Relaxed structures from a DFT study of S on N's site in Si2CN4 (Aea2)

They can include metastable forms and reference structures, such as a clean host or a free molecule. Learned potentials proposed many of the starting structures, and made any amorphous part.

A periodic cell (C12N47SSi24, charge -3), relaxed in r2SCAN with forces of up to 0.28 eV/Å left:
84
Lattice="10.9346 0 0 5.4673 -6.963 -7.2743 5.4673 6.963 -7.2743" pbc="T T T"
C 16.437 -0.066 -14.295
C 13.214 -0.071 -12.832
N 13.369 1.122 -12.306
N 13.673 -1.142 -12.241
C 19.124 0.036 -11.808
N 18.995 1.239 -11.806
N 19.238 -1.169 -11.737
Si 15.809 -2.736 -9.75
Si 13.141 -4.115 -9.722
Si 10.396 -2.852 -9.701
Si 11.444 2.831 -9.69
Si 16.897 2.888 -9.685
Si 14.188 4.139 -9.715
Si 7.617 -4.287 -9.607
Si 8.647 4.334 -9.565
N 10.788 -1.209 -9.478
N 16.079 -1.095 -9.472
C 10.959 -0.014 -9.465
C 16.258 0.093 -9.512
N 16.427 1.282 -9.478
N 11.124 1.181 -9.377
N 17.057 -3.606 -8.986
N 8.897 -3.254 -8.965
N 7.496 3.131 -8.966
N 10.225 3.804 -8.951
N 11.629 -3.801 -8.933
N 14.318 -3.127 -8.943
N 12.961 3.218 -8.924
N 15.695 3.862 -8.935
Si 11.499 -4.2 -7.26
Si 5.97 -4.007 -7.308
Si 8.768 -2.835 -7.309
Si 14.161 -2.745 -7.267
Si 7.603 2.75 -7.29
Si 10.373 4.085 -7.268
Si 13.207 2.929 -7.243
Si 16.065 4.264 -7.238
N 8.747 -1.157 -7.137
C 8.329 -0.029 -7.134
N 7.944 1.104 -7.087
N 11.256 -5.854 -7.035
N 13.69 -1.12 -7.05
C 13.667 0.09 -7.041
N 13.637 1.296 -6.976
N 6.18 5.463 -6.989
N 10.728 5.721 -6.954
C 6.855 6.641 -7.016
S 5.433 -5.969 -6.916
N 12.987 -3.753 -6.488
N 7.429 -3.519 -6.526
N 10.233 -3.309 -6.513
N 15.667 -3.041 -6.504
N 6.055 2.911 -6.54
N 11.659 3.192 -6.505
N 8.903 3.59 -6.541
N 14.403 3.959 -6.517
Si 8.641 4.247 -4.951
Si 7.603 -4.239 -4.945
Si 10.344 -2.867 -4.855
Si 13.153 -4.075 -4.789
Si 4.906 -2.779 -4.799
Si 5.988 2.793 -4.842
Si 11.441 2.833 -4.825
Si 14.181 4.161 -4.81
N 10.657 -1.199 -4.659
C 10.844 -0.005 -4.648
N 11.011 1.192 -4.605
N 5.379 -1.175 -4.55
C 5.502 0.019 -4.469
N 5.651 1.207 -4.323
N 6.117 -3.79 -4.089
N 11.613 -3.74 -4.091
N 8.851 -3.282 -4.1
N 12.982 3.108 -4.07
N 7.494 3.224 -4.107
N 4.771 3.777 -4.101
N 10.196 3.844 -4.146
N 3.373 -3.038 -4.028
N 8.296 -1.178 -2.285
C 8.209 0.025 -2.261
N 8.108 1.227 -2.203
N 2.785 -1.118 -1.774
N 2.28 1.166 -1.686
C 2.236 -0.059 -1.208

A periodic cell (C12N47SSi24, charge -2, atomic moments summing to 0.5 μB), relaxed in r2SCAN with forces of up to 0.28 eV/Å left:
84
Lattice="10.9346 0 0 5.4673 -6.963 -7.2743 5.4673 6.963 -7.2743" pbc="T T T"
C 16.385 0.019 -14.257
N 13.741 -1.213 -11.868
C 13.598 -0.017 -11.898
C 19.174 0.051 -11.878
N 13.461 1.183 -11.851
N 19.05 1.252 -11.872
N 19.292 -1.152 -11.822
Si 13.117 -4.178 -9.688
Si 10.395 -2.809 -9.691
Si 15.799 -2.749 -9.72
Si 16.984 2.794 -9.704
Si 11.399 2.872 -9.662
Si 14.212 4.096 -9.683
Si 7.632 -4.21 -9.646
N 15.827 -1.069 -9.557
Si 8.632 4.38 -9.623
C 16.318 0.029 -9.537
N 16.792 1.131 -9.471
N 10.776 -1.169 -9.422
C 10.901 0.033 -9.436
N 11.027 1.234 -9.384
N 17.117 -3.473 -8.952
N 8.9 -3.196 -8.951
N 7.542 3.157 -8.955
N 15.672 3.6 -8.951
N 11.619 -3.769 -8.931
N 14.333 -3.23 -8.931
N 12.937 3.21 -8.936
N 10.211 3.884 -8.94
Si 5.999 -4.081 -7.351
N 6.044 5.434 -7.385
Si 11.474 -4.127 -7.255
Si 8.725 -2.839 -7.284
Si 14.198 -2.793 -7.271
Si 7.663 2.788 -7.287
Si 13.165 2.894 -7.256
Si 16.015 4.115 -7.308
Si 10.366 4.179 -7.26
S 16.256 -6.035 -7.154
N 13.819 -1.146 -7.067
C 8.269 -0.01 -7.058
C 13.675 0.053 -7.053
N 11.161 -5.763 -6.99
N 8.364 -1.211 -7.013
N 8.192 1.19 -7.041
N 13.527 1.251 -6.992
N 10.695 5.802 -6.891
N 7.487 -3.751 -6.508
N 12.974 -3.728 -6.497
N 10.235 -3.188 -6.511
N 15.7 -3.151 -6.504
N 6.119 2.94 -6.511
N 11.635 3.242 -6.515
N 8.867 3.757 -6.511
N 14.41 3.877 -6.536
Si 8.701 4.132 -4.852
Si 7.616 -4.15 -4.846
Si 13.161 -4.078 -4.813
Si 4.905 -2.788 -4.824
Si 10.378 -2.816 -4.835
Si 5.979 2.773 -4.82
Si 11.486 2.846 -4.839
Si 14.217 4.177 -4.841
N 5.401 -1.181 -4.644
N 10.726 -1.177 -4.594
C 10.916 0.015 -4.622
N 11.083 1.209 -4.622
C 5.464 0.012 -4.511
N 5.56 1.204 -4.337
N 6.113 -3.775 -4.073
N 11.613 -3.778 -4.105
N 8.859 -3.197 -4.097
N 3.389 -3.06 -4.055
N 7.508 3.143 -4.091
N 13.005 3.177 -4.093
N 4.806 3.827 -4.103
N 10.23 3.796 -4.112
C 8.231 -0.034 -2.172
N 7.975 1.144 -2.179
N 8.477 -1.214 -2.118
N 2.763 -1.035 -2.061
N 2.245 1.234 -1.839
C 2.016 -0.048 -1.539
C 0.928 -0.357 -0.584

A periodic cell (C12N47SSi24, charge -1), relaxed in r2SCAN with forces of up to 0.27 eV/Å left:
84
Lattice="10.9346 0 0 5.4673 -6.963 -7.2743 5.4673 6.963 -7.2743" pbc="T T T"
C 16.381 0.038 -14.247
N 13.71 -1.218 -11.866
C 13.592 -0.018 -11.88
C 19.173 0.059 -11.881
N 19.065 1.261 -11.876
N 19.282 -1.146 -11.833
N 13.468 1.183 -11.833
Si 13.12 -4.187 -9.677
Si 10.399 -2.797 -9.681
Si 15.808 -2.763 -9.712
Si 16.984 2.768 -9.71
Si 11.393 2.873 -9.664
Si 14.2 4.091 -9.689
Si 7.645 -4.191 -9.649
Si 8.648 4.345 -9.631
N 15.864 -1.092 -9.518
C 16.356 0.005 -9.526
N 16.84 1.104 -9.485
N 10.76 -1.158 -9.401
C 10.878 0.044 -9.415
N 10.992 1.246 -9.365
N 15.654 3.556 -8.956
N 11.62 -3.768 -8.931
N 17.106 -3.538 -8.948
N 8.901 -3.198 -8.94
N 14.337 -3.226 -8.932
N 7.533 3.162 -8.948
N 12.929 3.21 -8.936
N 10.218 3.903 -8.933
N 5.978 5.425 -7.63
Si 6.004 -4.063 -7.325
Si 11.465 -4.113 -7.252
Si 8.726 -2.83 -7.273
Si 14.193 -2.792 -7.271
Si 7.688 2.795 -7.278
Si 13.151 2.884 -7.26
Si 15.972 4.061 -7.336
Si 10.382 4.196 -7.25
S 5.333 -6.07 -7.08
N 13.852 -1.143 -7.063
C 8.23 -0.011 -7.053
C 13.691 0.053 -7.055
N 11.125 -5.739 -6.97
N 8.317 -1.212 -7.031
N 8.148 1.19 -7.009
N 13.53 1.25 -7
N 10.712 5.816 -6.893
N 7.498 -3.771 -6.507
N 12.969 -3.722 -6.501
N 10.24 -3.155 -6.508
N 15.695 -3.162 -6.504
N 6.153 3.043 -6.494
N 11.633 3.236 -6.509
N 8.875 3.784 -6.509
N 14.406 3.873 -6.538
Si 7.626 -4.149 -4.837
Si 13.159 -4.075 -4.823
Si 4.913 -2.785 -4.826
Si 10.383 -2.811 -4.829
Si 5.98 2.792 -4.809
Si 11.479 2.844 -4.836
Si 8.7 4.131 -4.842
Si 14.213 4.186 -4.837
N 5.415 -1.182 -4.652
N 10.728 -1.176 -4.562
C 5.458 0.016 -4.55
C 10.919 0.016 -4.608
N 11.093 1.209 -4.607
N 5.525 1.215 -4.407
N 6.112 -3.785 -4.077
N 11.615 -3.781 -4.101
N 8.858 -3.185 -4.099
N 3.389 -3.051 -4.062
N 7.513 3.13 -4.082
N 13.005 3.172 -4.089
N 4.805 3.85 -4.097
N 10.231 3.804 -4.105
C 8.233 -0.043 -2.155
N 7.951 1.13 -2.156
N 8.52 -1.215 -2.102
N 2.795 -1.045 -2.077
N 2.254 1.223 -1.86
C 2.101 -0.045 -1.599
C 0.899 -0.371 -0.596

A periodic cell (C24N95SSi48, charge -1), relaxed in r2SCAN with forces of up to 0.14 eV/Å left:
168
Lattice="0 -13.9259 0 0 0 -14.5487 10.9346 -6.963 -7.2743" pbc="T T T"
S 10.829 -19.993 -21.615
N 10.228 -17.098 -21.069
Si 7.628 -18.048 -19.377
Si 10.387 -16.762 -19.394
Si 8.792 -9.745 -19.431
N 8.449 -8.117 -19.153
C 8.21 -6.934 -19.16
N 10.78 -15.143 -19.12
N 7.97 -5.754 -19.098
N 7.551 -10.693 -18.673
N 10.285 -10.141 -18.658
N 8.872 -17.101 -18.64
Si 8.713 -16.736 -16.967
Si 7.69 -11.074 -16.997
Si 10.429 -9.788 -16.978
Si 4.931 -9.748 -16.974
Si 5.931 -4.079 -16.961
C 8.202 -13.906 -16.759
N 8.042 -12.711 -16.753
N 8.367 -15.101 -16.706
N 10.813 -8.165 -16.713
N 5.267 -8.108 -16.695
C 5.409 -6.909 -16.723
N 5.55 -5.71 -16.691
N 7.477 -17.689 -16.23
N 10.229 -17.111 -16.218
N 6.185 -10.69 -16.241
N 3.442 -10.177 -16.229
N 8.914 -10.132 -16.229
N 4.752 -3.07 -16.22
C 0.907 -14.309 -15.13
Si 7.631 -18.071 -14.564
Si 6.01 -11.092 -14.575
Si 0.549 -11.037 -14.611
Si 3.279 -9.791 -14.566
Si 8.747 -9.784 -14.55
Si 2.24 -4.171 -14.564
Si 10.387 -16.761 -14.537
Si 4.911 -16.698 -14.542
N 10.739 -15.128 -14.277
C 5.46 -13.906 -14.302
C 10.93 -13.938 -14.306
N 5.642 -12.716 -14.343
N 2.908 -8.167 -14.306
N 8.372 -8.158 -14.289
C 2.81 -6.966 -14.325
C 8.179 -6.968 -14.331
N 2.719 -5.767 -14.274
N 7.981 -5.78 -14.315
N 5.298 -15.094 -14.181
N 6.128 -17.696 -13.803
N 8.872 -17.142 -13.804
N 7.523 -10.752 -13.81
N 2.041 -10.712 -13.792
N 4.792 -10.14 -13.803
N 10.258 -10.148 -13.801
N 0.703 -3.94 -13.786
N 3.406 -3.159 -13.787
Si 8.702 -16.78 -12.131
Si 2.192 -11.107 -12.131
Si 7.668 -11.126 -12.135
Si 4.936 -9.793 -12.127
Si 10.42 -9.809 -12.12
Si 0.549 -4.196 -12.105
Si 5.97 -4.149 -12.133
Si 3.253 -2.814 -12.116
N 8.286 -15.154 -11.912
C 8.161 -13.956 -11.916
C 2.721 -13.926 -11.88
N 8.032 -12.756 -11.866
N 2.596 -12.727 -11.868
C 5.44 -6.971 -11.896
N 5.561 -5.772 -11.894
N 2.852 -15.124 -11.822
N 5.317 -8.171 -11.837
N 10.793 -8.185 -11.848
C 0.004 -6.987 -11.819
N 0.163 -5.795 -11.717
N 7.49 -17.754 -11.375
N 10.224 -17.116 -11.388
N 0.676 -10.763 -11.37
N 6.154 -10.762 -11.377
N 8.891 -10.162 -11.394
N 3.416 -10.143 -11.374
N 2.062 -3.813 -11.365
N 4.773 -3.168 -11.369
Si 7.635 -18.142 -9.697
Si 4.938 -16.746 -9.694
Si 10.329 -16.718 -9.719
Si 0.522 -11.108 -9.691
Si 5.996 -11.11 -9.696
Si 3.261 -9.785 -9.698
Si 8.769 -9.849 -9.709
Si 2.219 -4.148 -9.688
N 10.388 -15.05 -9.497
C 10.882 -13.953 -9.522
C 0.022 -13.932 -9.457
C 5.48 -13.932 -9.452
C 8.239 -7.031 -9.462
N 7.922 -5.867 -9.482
N 5.332 -15.127 -9.419
N 0.167 -12.736 -9.41
N 5.631 -12.736 -9.424
N 2.9 -8.156 -9.439
N 8.552 -8.196 -9.394
C 2.754 -6.96 -9.447
N 2.613 -5.764 -9.393
N 7.501 -10.735 -8.952
N 10.218 -10.392 -8.979
N 6.131 -17.739 -8.94
N 8.857 -17.194 -8.941
N 2.034 -10.734 -8.94
N 4.773 -10.146 -8.946
N 0.701 -3.801 -8.946
N 3.42 -3.159 -8.946
Si 10.528 -9.886 -7.36
Si 8.71 -16.754 -7.282
Si 2.202 -11.091 -7.26
Si 7.716 -11.073 -7.277
Si 4.94 -9.77 -7.271
Si 0.544 -4.153 -7.266
Si 5.975 -4.126 -7.251
Si 3.259 -2.802 -7.27
N 8.332 -15.111 -7.064
C 8.217 -13.909 -7.062
N 2.873 -15.105 -7.026
C 2.726 -13.91 -7.043
N 2.579 -12.715 -7.009
N 8.104 -12.705 -7.003
N 5.295 -8.137 -7.035
C 5.448 -6.942 -7.029
N 0.184 -5.784 -7.002
N 5.6 -5.748 -6.965
N 8.966 -10.082 -6.567
N 7.489 -17.691 -6.505
N 0.686 -10.743 -6.51
N 6.193 -10.706 -6.531
N 3.426 -10.129 -6.512
N 2.054 -3.781 -6.522
N 4.766 -3.145 -6.508
Si 6.021 -11.049 -4.852
Si 4.908 -16.673 -4.829
Si 0.534 -11.125 -4.83
Si 3.247 -9.782 -4.824
Si 2.252 -4.113 -4.835
N 5.363 -15.059 -4.643
C 5.488 -13.861 -4.623
N 0.131 -12.752 -4.596
N 5.64 -12.665 -4.567
N 2.822 -8.153 -4.572
C 2.764 -6.944 -4.618
N 2.706 -5.737 -4.616
C 0.004 -0.025 -4.608
N 6.118 -17.663 -4.089
N 2.057 -10.797 -4.084
N 4.796 -10.078 -4.111
N 0.703 -3.835 -4.124
N 3.39 -3.062 -4.076
Si 0.605 -4.231 -2.454
Si 2.179 -11.178 -2.373
Si 3.185 -2.631 -2.37
N 0.432 -5.891 -2.223
N 2.789 -14.995 -2.057
N 2.283 -12.726 -1.862
N 0.705 -10.52 -1.684
N 2.085 -3.826 -1.69
C 2.109 -13.986 -1.589
N 0.512 -1.544 -0.341

A periodic cell (C24N95SSi48, charge -3), relaxed in r2SCAN with forces of up to 0.11 eV/Å left:
168
Lattice="0 -13.9259 0 0 0 -14.5487 10.9346 -6.963 -7.2743" pbc="T T T"
S 10.912 -19.927 -21.419
N 10.216 -16.99 -21.088
Si 7.628 -18.017 -19.408
Si 10.413 -16.762 -19.395
Si 8.828 -9.687 -19.408
N 7.919 -5.736 -19.176
N 10.765 -15.145 -19.052
C 8.224 -6.901 -19.137
N 8.502 -8.07 -19.022
N 7.562 -10.658 -18.683
N 8.88 -17.111 -18.644
N 10.287 -10.165 -18.638
Si 8.729 -16.77 -16.966
Si 7.716 -11.097 -17.023
Si 4.958 -9.817 -16.971
Si 10.455 -9.819 -16.968
Si 5.947 -4.123 -16.976
N 8.1 -12.742 -16.855
C 8.234 -13.938 -16.79
N 5.361 -8.177 -16.75
C 5.471 -6.974 -16.768
N 8.374 -15.133 -16.674
N 10.833 -8.199 -16.667
N 5.59 -5.771 -16.74
N 2.779 -15.069 -16.314
N 7.491 -17.728 -16.232
N 10.245 -17.16 -16.221
N 6.208 -10.777 -16.241
N 3.464 -10.227 -16.242
N 8.932 -10.175 -16.222
N 4.758 -3.146 -16.228
C 2.263 -14.01 -15.725
Si 7.646 -18.105 -14.56
Si 6.055 -11.204 -14.568
Si 0.537 -11.013 -14.576
Si 3.341 -9.823 -14.576
Si 8.763 -9.821 -14.551
Si 2.164 -4.256 -14.565
Si 4.888 -16.81 -14.542
Si 10.4 -16.796 -14.547
N 5.819 -12.856 -14.377
N 3.333 -8.154 -14.385
C 2.907 -7.028 -14.399
N 2.523 -5.894 -14.366
N 10.759 -15.159 -14.31
C 1.433 -14.27 -14.258
C 5.521 -14.025 -14.306
N 8.38 -8.195 -14.285
C 8.215 -7.001 -14.333
N 8.053 -5.807 -14.324
N 5.282 -15.197 -14.184
N 0.772 -1.522 -14.228
N 6.142 -17.768 -13.805
N 8.88 -17.153 -13.808
N 7.553 -10.788 -13.795
N 2 -10.51 -13.805
N 4.816 -10.305 -13.79
N 10.273 -10.18 -13.8
N 0.616 -4.091 -13.817
N 3.431 -3.375 -13.811
C 2.317 -14.031 -12.801
N 2.495 -12.837 -12.289
N 2.741 -15.105 -12.186
Si 2.182 -11.242 -12.238
Si 3.166 -2.749 -12.214
Si 8.713 -16.766 -12.14
Si 7.708 -11.105 -12.105
Si 4.932 -9.873 -12.13
Si 10.434 -9.799 -12.13
Si 0.545 -4.218 -12.12
Si 5.939 -4.158 -12.121
N 8.339 -15.128 -11.928
C 8.214 -13.929 -11.901
N 5.272 -8.212 -11.898
N 10.835 -8.176 -11.91
C 5.431 -7.012 -11.908
C 10.931 -6.976 -11.897
N 5.595 -5.811 -11.861
N 8.097 -12.73 -11.821
C 0.009 -6.992 -11.743
N 0.183 -5.805 -11.616
N 7.475 -17.703 -11.379
N 10.236 -17.094 -11.388
N 0.698 -10.77 -11.382
N 3.429 -10.28 -11.392
N 8.919 -10.121 -11.371
N 2.052 -3.815 -11.375
N 4.726 -3.153 -11.407
N 6.198 -10.76 -11.35
Si 7.635 -18.013 -9.69
Si 4.884 -16.695 -9.744
Si 10.384 -16.696 -9.715
Si 0.549 -11.142 -9.724
Si 6.05 -11.073 -9.665
Si 3.266 -9.841 -9.749
Si 8.8 -9.713 -9.69
Si 2.227 -4.175 -9.718
N 2.89 -8.194 -9.553
N 5.223 -15.06 -9.462
N 10.668 -15.056 -9.495
C 5.472 -13.882 -9.451
C 10.824 -13.863 -9.507
N 8.395 -8.08 -9.507
C 2.762 -6.996 -9.511
C 8.2 -6.893 -9.47
C 0.057 -0.042 -9.453
N 0.2 -12.77 -9.42
N 5.744 -12.708 -9.357
N 2.639 -5.798 -9.409
N 7.976 -5.71 -9.393
N 6.121 -17.625 -8.952
N 8.852 -17.032 -8.963
N 2.045 -10.752 -8.933
N 7.559 -10.653 -8.937
N 4.782 -10.134 -8.945
N 10.293 -10.061 -8.944
N 0.718 -3.841 -8.931
N 3.411 -3.184 -8.94
Si 8.713 -16.637 -7.286
Si 2.214 -11.101 -7.258
Si 7.788 -10.944 -7.257
Si 4.932 -9.73 -7.275
Si 0.565 -4.186 -7.256
Si 5.977 -4.052 -7.273
Si 3.243 -2.82 -7.269
Si 10.67 -9.678 -7.245
N 8.296 -14.996 -7.073
N 5.205 -8.07 -7.056
C 5.421 -6.881 -7.067
N 2.812 -15.128 -7.031
C 2.704 -13.928 -7.043
C 8.235 -13.788 -7.045
N 2.591 -12.729 -6.994
N 8.163 -12.583 -6.96
C 0.01 -7.006 -7.034
N 0.193 -5.815 -6.976
N 5.624 -5.694 -7.025
N 7.486 -17.604 -6.525
N 0.703 -10.753 -6.492
N 6.228 -10.613 -6.541
N 3.436 -10.142 -6.497
N 9.001 -9.933 -6.548
N 2.069 -3.816 -6.493
N 4.752 -3.117 -6.492
Si 6.053 -11.029 -4.883
Si 4.884 -16.669 -4.802
Si 0.542 -11.129 -4.806
Si 3.249 -9.826 -4.795
Si 2.243 -4.121 -4.789
C 5.506 -13.858 -4.651
N 5.715 -12.671 -4.675
N 5.321 -15.048 -4.591
N 0.071 -12.736 -4.577
C 2.747 -6.974 -4.574
N 2.67 -5.765 -4.551
N 2.823 -8.184 -4.549
N 6.117 -17.656 -4.096
N 2.074 -10.865 -4.051
N 4.805 -10.127 -4.109
N 0.695 -3.809 -4.107
N 3.374 -3.052 -4.033
Si 0.522 -4.114 -2.415
Si 2.185 -11.287 -2.303
Si 3.171 -2.645 -2.286
N 0.013 -5.707 -2.197
N 0.684 -10.614 -1.7
N 2.05 -3.878 -1.696
N 2.32 -12.779 -1.636

A periodic cell (C12N47SSi24, charge -3), relaxed in r2SCAN with forces of up to 0.24 eV/Å left:
84
Lattice="10.9346 0 0 5.4673 -6.963 -7.2743 5.4673 6.963 -7.2743" pbc="T T T"
C 16.376 0.017 -14.263
N 13.742 -1.203 -11.865
C 13.601 -0.008 -11.91
C 19.182 0.054 -11.876
N 13.476 1.194 -11.858
N 19.047 1.254 -11.863
N 19.31 -1.148 -11.823
Si 13.109 -4.183 -9.69
Si 10.387 -2.817 -9.7
Si 15.79 -2.732 -9.717
Si 16.987 2.805 -9.707
Si 11.406 2.868 -9.668
Si 14.224 4.091 -9.681
Si 7.615 -4.227 -9.641
C 16.294 0.04 -9.552
Si 8.625 4.409 -9.617
N 15.772 -1.048 -9.538
C 10.929 0.021 -9.456
N 16.797 1.129 -9.525
N 10.806 -1.182 -9.445
N 11.059 1.221 -9.398
N 17.115 -3.428 -8.951
N 8.89 -3.174 -8.964
N 7.545 3.15 -8.961
N 15.682 3.604 -8.952
N 11.61 -3.779 -8.933
N 14.323 -3.231 -8.937
N 12.943 3.208 -8.935
N 10.216 3.867 -8.948
Si 6.013 -4.105 -7.371
Si 11.465 -4.13 -7.255
Si 8.725 -2.83 -7.296
Si 14.201 -2.809 -7.27
Si 7.651 2.8 -7.29
Si 13.164 2.891 -7.252
Si 16.04 4.137 -7.296
Si 10.359 4.174 -7.273
S 16.256 -6.039 -7.151
N 6.094 5.419 -7.218
N 13.8 -1.163 -7.056
C 8.287 0.003 -7.072
C 13.664 0.038 -7.058
N 8.217 1.203 -7.061
N 11.127 -5.759 -6.976
N 8.38 -1.198 -7.021
N 13.519 1.237 -7.014
N 10.722 5.793 -6.908
N 7.489 -3.731 -6.508
N 12.973 -3.744 -6.503
N 10.236 -3.178 -6.516
N 15.705 -3.159 -6.514
N 6.1 2.88 -6.521
N 11.628 3.237 -6.519
N 8.867 3.756 -6.51
N 14.41 3.861 -6.537
Si 7.619 -4.142 -4.855
Si 8.69 4.141 -4.859
Si 14.217 4.173 -4.851
Si 13.168 -4.073 -4.814
Si 4.908 -2.797 -4.835
Si 10.381 -2.809 -4.839
Si 5.978 2.758 -4.83
Si 11.482 2.858 -4.836
N 5.423 -1.193 -4.647
N 10.724 -1.168 -4.605
C 10.91 0.026 -4.618
N 11.066 1.221 -4.616
C 5.473 0.001 -4.506
N 5.562 1.192 -4.322
N 6.117 -3.78 -4.077
N 11.619 -3.766 -4.111
N 8.863 -3.192 -4.099
N 3.396 -3.056 -4.062
N 7.504 3.144 -4.093
N 13 3.189 -4.1
N 4.801 3.806 -4.107
N 10.224 3.816 -4.113
C 8.232 -0.038 -2.173
N 7.954 1.136 -2.178
N 8.491 -1.214 -2.126
N 2.773 -1.032 -2.022
N 2.214 1.257 -1.784
C 1.957 -0.059 -1.469
C 0.936 -0.363 -0.56

A periodic cell (C24N95SSi48, charge -3), relaxed in r2SCAN with forces of up to 0.16 eV/Å left:
168
Lattice="0 -13.9259 0 0 0 -14.5487 10.9346 -6.963 -7.2743" pbc="T T T"
S 10.79 -19.991 -21.649
N 10.237 -17.107 -21.078
Si 7.634 -18.066 -19.377
Si 10.393 -16.78 -19.413
Si 8.81 -9.759 -19.437
N 10.768 -15.156 -19.123
N 8.468 -8.131 -19.122
C 8.222 -6.951 -19.147
N 7.955 -5.774 -19.089
N 7.552 -10.689 -18.663
N 8.879 -17.122 -18.64
N 10.283 -10.189 -18.645
Si 8.722 -16.746 -16.973
Si 7.692 -11.076 -16.994
Si 4.932 -9.756 -16.969
Si 10.435 -9.805 -16.982
Si 5.93 -4.079 -16.96
C 8.217 -13.91 -16.764
N 8.054 -12.716 -16.755
N 8.391 -15.104 -16.716
N 10.813 -8.173 -16.726
N 5.333 -8.123 -16.705
C 5.454 -6.921 -16.733
N 5.589 -5.723 -16.704
N 7.484 -17.687 -16.23
N 10.236 -17.123 -16.214
N 6.189 -10.706 -16.234
N 3.441 -10.139 -16.241
N 8.92 -10.139 -16.22
N 4.755 -3.086 -16.223
C 0.954 -14.3 -15.053
Si 7.624 -18.06 -14.562
Si 4.883 -16.699 -14.553
Si 0.564 -11.102 -14.643
Si 6.013 -11.105 -14.567
Si 3.274 -9.792 -14.574
Si 2.215 -4.174 -14.563
Si 10.387 -16.765 -14.536
Si 8.752 -9.782 -14.545
N 0.654 -1.561 -14.437
N 10.733 -15.124 -14.286
C 5.466 -13.918 -14.288
C 10.929 -13.934 -14.303
N 5.688 -12.733 -14.317
N 2.96 -8.16 -14.273
N 8.381 -8.151 -14.297
C 2.869 -6.958 -14.332
C 8.182 -6.962 -14.334
N 2.811 -5.757 -14.318
N 7.982 -5.773 -14.316
N 5.301 -15.104 -14.167
N 6.125 -17.69 -13.804
N 8.873 -17.138 -13.802
N 2.038 -10.686 -13.786
N 7.529 -10.744 -13.8
N 4.795 -10.156 -13.801
N 10.261 -10.142 -13.79
N 0.659 -4.109 -13.8
N 3.403 -3.184 -13.773
Si 8.701 -16.77 -12.129
Si 2.183 -11.115 -12.149
Si 7.681 -11.107 -12.122
Si 4.932 -9.801 -12.129
Si 10.425 -9.787 -12.106
Si 0.551 -4.239 -12.113
Si 5.964 -4.142 -12.137
Si 3.24 -2.807 -12.123
N 8.262 -15.142 -11.95
C 2.732 -13.928 -11.877
C 8.16 -13.942 -11.925
N 2.585 -12.73 -11.871
N 8.049 -12.741 -11.854
N 10.781 -8.158 -11.872
C 5.445 -6.974 -11.903
C 10.93 -6.96 -11.876
N 5.58 -5.777 -11.902
N 2.913 -15.115 -11.764
N 5.314 -8.173 -11.841
C 0.018 -7.006 -11.762
N 0.207 -5.825 -11.591
N 7.485 -17.739 -11.374
N 10.224 -17.085 -11.389
N 0.684 -10.754 -11.358
N 6.161 -10.754 -11.37
N 3.421 -10.161 -11.369
N 8.898 -10.146 -11.378
N 2.056 -3.809 -11.36
N 4.765 -3.178 -11.363
Si 7.639 -18.123 -9.694
Si 4.931 -16.745 -9.694
Si 10.334 -16.678 -9.709
Si 0.533 -11.113 -9.691
Si 6.015 -11.102 -9.688
Si 3.268 -9.793 -9.7
Si 8.795 -9.831 -9.68
Si 2.216 -4.147 -9.689
N 10.304 -14.998 -9.535
C 0.03 -13.941 -9.465
C 5.481 -13.927 -9.457
C 10.819 -13.907 -9.549
C 8.213 -7.014 -9.464
N 7.902 -5.848 -9.488
N 5.324 -15.122 -9.42
N 0.183 -12.745 -9.403
N 5.639 -12.732 -9.431
N 2.907 -8.158 -9.445
N 8.487 -8.186 -9.405
C 2.764 -6.96 -9.447
N 2.627 -5.764 -9.383
N 10.25 -10.312 -8.958
N 6.129 -17.726 -8.936
N 8.854 -17.173 -8.945
N 2.041 -10.733 -8.929
N 7.519 -10.739 -8.946
N 4.78 -10.146 -8.94
N 0.707 -3.801 -8.927
N 3.416 -3.16 -8.938
Si 8.727 -16.769 -7.275
Si 7.742 -11.074 -7.267
Si 4.952 -9.773 -7.264
Si 10.609 -9.802 -7.299
Si 3.263 -2.799 -7.262
Si 2.205 -11.078 -7.247
Si 0.55 -4.146 -7.248
Si 5.978 -4.118 -7.249
C 8.204 -13.926 -7.055
N 2.879 -15.096 -7.033
N 8.313 -15.129 -7.044
C 2.731 -13.901 -7.039
N 2.582 -12.706 -7.002
N 8.082 -12.723 -7.011
N 5.307 -8.135 -7.04
C 5.449 -6.938 -7.035
N 0.187 -5.781 -6.992
N 5.583 -5.742 -6.975
N 8.974 -10.101 -6.554
N 7.492 -17.704 -6.503
N 0.688 -10.732 -6.503
N 6.2 -10.711 -6.529
N 3.435 -10.119 -6.508
N 2.06 -3.773 -6.51
N 4.77 -3.138 -6.504
Si 4.909 -16.673 -4.815
Si 0.543 -11.102 -4.809
Si 6.03 -11.048 -4.848
Si 3.253 -9.776 -4.81
Si 2.259 -4.085 -4.811
N 5.388 -15.06 -4.651
C 5.504 -13.863 -4.625
N 0.11 -12.724 -4.599
N 5.653 -12.667 -4.567
N 2.862 -8.134 -4.577
C 2.778 -6.926 -4.613
N 2.7 -5.721 -4.61
N 6.126 -17.668 -4.09
N 2.064 -10.779 -4.083
N 4.806 -10.08 -4.11
N 0.708 -3.807 -4.117
N 3.4 -3.045 -4.067
Si 0.601 -4.182 -2.433
Si 2.162 -11.214 -2.343
N 0.374 -5.849 -2.253
Si 3.157 -2.555 -2.333
N 2.786 -14.973 -1.961
N 2.228 -12.683 -1.734
N 0.715 -10.431 -1.676
N 2.093 -3.837 -1.69
C 1.97 -13.999 -1.419
